Calculated properties

According to r²SCAN, MgHgTe2 (space group I-42d) (temperature: 300) has a lattice thermal conductivity along c at 300 K by the Boltzmann equation in r2SCAN of 0.82 W/(m K).
According to r²SCAN, a (110)-oriented surface of monoclinic Ni2Pd3 (space group C2/c, No. 15) has a surface energy of 1.77 J/m².
According to r²SCAN+rVV10 with independent particles and HSE06's gap, where absorption reaches 1 per μm, monoclinic Cs2Mg2Te3 (space group C2/m, No. 12) (remark: by direct transitions alone, 0.73 eV above the indirect gap) has a photon energy at which absorption reaches 1 per μm of 3.27 eV.
According to r²SCAN, tetragonal ClNTh (space group P4/nmm, No. 129) has an electronic permittivity by r2SCAN of 5.45.
When CuO4W (P-1) is measured, the formation enthalpy is -1105 kJ/mol (298 K). According to r²SCAN, triclinic CuO4W has a formation energy of -1.80 eV per atom.
According to r²SCAN+rVV10, the (110) surface of AgGaTe2 (space group I-42d) has an ionization potential of 5.39 eV.
At the r²SCAN+rVV10 level, a (211)-oriented surface of tetragonal La2PbTe4 (space group I-42d, No. 122) shows a surface energy of 0.58 J/m².
According to Boltzmann equation in r²SCAN, monoclinic Ag2F6Ni (space group P2_1/c, No. 14) (temperature: 300) (remark: without scattering by electrons or spins) has a mean lattice thermal conductivity at 300 K by the Boltzmann equation in r2SCAN of 1.91 W/(m K), a lattice thermal conductivity in r2SCAN at 300 K in the worst direction of 1.41 W/(m K) and a ratio of the lattice thermal conductivity in r2SCAN at 300 K in the best direction to that in the worst of 1.63.
According to r²SCAN+U, rhombohedral CuLiO6V2 (space group R3, No. 146) has a bulk modulus of 123 GPa.
In experiments on CuAlBr4 (P-42c), the optical gap is 4.39 eV (powder, diffuse reflectance onset). According to DD-r²SCANH with spin-orbit coupling, CuAlBr4 (space group P-42c) has a calculated band gap of 5.32 eV.
At the anisotropic Eliashberg theory in r²SCAN level, orthorhombic Cu2Si3Sr3 (space group Cmcm, No. 63) shows a superconducting temperature by anisotropic Eliashberg theory in r2SCAN, with any correction for spin-orbit coupling of 0.4 K.
At the r²SCAN level, the (221) surface of A15 Zr3Au (space group Pm-3n) shows a work function of 3.50 eV.
According to r²SCAN+rVV10, tetragonal As4Cd2GeSn (space group I-4, No. 82) has a volume of 26.4 Å³ per atom.
According to r²SCAN, a (010)-oriented surface of monoclinic Al2InP3 (space group Cc, No. 9) has a surface energy of 0.88 J/m².
According to HSE, monoclinic Ag2Ga2S3Se (space group C2, No. 5) has a calculated band gap of 2.03 eV.
At the r²SCAN+rVV10 level, Sr4LaTe5 (space group I4/mmm) shows a resistivity times mean free path of 64.4 10⁻¹⁶ Ω m², a resistivity times mean free path, along the best axis of 45.3 10⁻¹⁶ Ω m², a resistivity times mean free path, along the worst axis of 409.3 10⁻¹⁶ Ω m² and a spin polarisation of the current, negative for the minority spin of 0.00 %.
Experimentally, BiFS2Sr (P4/nmm) has an optical gap of 1.07 eV (at an unstated temperature, by optical absorption, on a powder). According to rev-vdW-DF2, tetragonal BiFS2Sr (space group P4/nmm, No. 129) has a calculated band gap of 0.79 eV.
According to linear response in r²SCAN, orthorhombic C7Mo2Sc5 (space group Cmmm, No. 65) has an electron-phonon coupling λ of 0.21.
According to r²SCAN+rVV10, tetragonal BiCsZn (space group P4/nmm, No. 129) has a bulk modulus of 19 GPa.
At the HSE level, rhombohedral CuErO2 (space group R-3m, No. 166) shows a volume of 14.9 Å³ per atom.
According to r²SCAN, a (20-1)-oriented surface of monoclinic BaCoN2Sr (space group C2/m, No. 12) has a work function of 1.87 eV.
According to r²SCAN with spin-orbit coupling, trigonal As4GeSe4 (space group P-3m1, No. 164) has an inversion energy by r2SCAN (negative if inverted) of -0.29 eV.
According to r²SCAN+rVV10, a (100)-oriented surface of tetragonal OY3Zr (space group P4/mmm, No. 123) has a surface energy of 1.26 J/m².
According to r²SCAN, a (2-1-12)-oriented surface of trigonal As2CaO6 (space group P-31m, No. 162) has a surface energy of 0.98 J/m².
At the Boltzmann equation in r²SCAN level, triclinic O7Si2V2 (space group P-1, No. 2) (remark: without scattering by spins) shows a ratio of the best direction's lattice thermal conductivity to the worst's at 300 K by the Boltzmann equation in r2SCAN of 1.04, a lattice thermal conductivity in its worst direction at 300 K by the Boltzmann equation in r2SCAN of 6.92 W/(m K) and a mean lattice thermal conductivity in r2SCAN at 300 K of 7.04 W/(m K).
At the r²SCAN level, the (001) surface of La2In3Sn3 (space group P4mm) shows a surface energy of 0.81 J/m².
According to HSE, orthorhombic K2P2Si (space group Ibam, No. 72) has a net magnetic moment of 0.00 μB per atom.
At the a fit to the RPA's screening (on r²SCAN's bands) level, monoclinic Cd2Te3Zn (space group Cc, No. 9) shows an inverse range of the screening of 1.14 Å⁻¹.
At the HSE level, SrTh2Te5 (space group P21/c) shows a calculated least direct gap of 1.44 eV.
At the Boltzmann equation in r²SCAN level, monoclinic Mg2N8Si5 (space group Cc, No. 9) shows a share of the lattice thermal conductivity that is tunnelling between modes at 300 K by the Boltzmann equation in r2SCAN of 8.65 %, a ratio of the best direction's lattice thermal conductivity to the worst's at 300 K by the Boltzmann equation in r2SCAN of 1.72, a lattice thermal conductivity in its worst direction at 300 K by the Boltzmann equation in r2SCAN of 6.82 W/(m K), a mean width of the phonons, as a share of their frequency, at 300 K by the Boltzmann equation in r2SCAN of 1.48 %, a mean lattice thermal conductivity at 300 K by the Boltzmann equation in r2SCAN of 9.07 W/(m K) and a mean lattice thermal conductivity in r2SCAN at 300 K in grains of 20 nm of 3.13 W/(m K).
At the Boltzmann equation in r²SCAN, with Cd's mass set to 65.4 level, chalcopyrite As2CdSi (space group I-42d, No. 122) (temperature: 300, mass of: Cd, mass: 65.4) shows a share of the lattice thermal conductivity that is tunnelling between modes at 300 K by the Boltzmann equation in r2SCAN, with one element's mass changed of 1.36 %, a share of the heat-carrying phonons' scattering that is by four-phonon collisions at 300 K by the Boltzmann equation in r2SCAN, with one element's mass changed of 15.1 %, a free path beyond which half of the heat is carried at 300 K by the Boltzmann equation in r2SCAN, with one element's mass changed of 190.0 nm, a lattice thermal conductivity along a at 300 K by the Boltzmann equation in r2SCAN, with one element's mass changed of 10.83 W/(m K), a lattice thermal conductivity along b at 300 K by the Boltzmann equation in r2SCAN, with one element's mass changed of 10.83 W/(m K) and a lattice thermal conductivity along c at 300 K by the Boltzmann equation in r2SCAN, with one element's mass changed of 9.25 W/(m K).
At the r²SCAN+rVV10 level, a (010)-oriented surface of orthorhombic AsCuTe (space group Pnma, No. 62) shows a work function of 5.00 eV.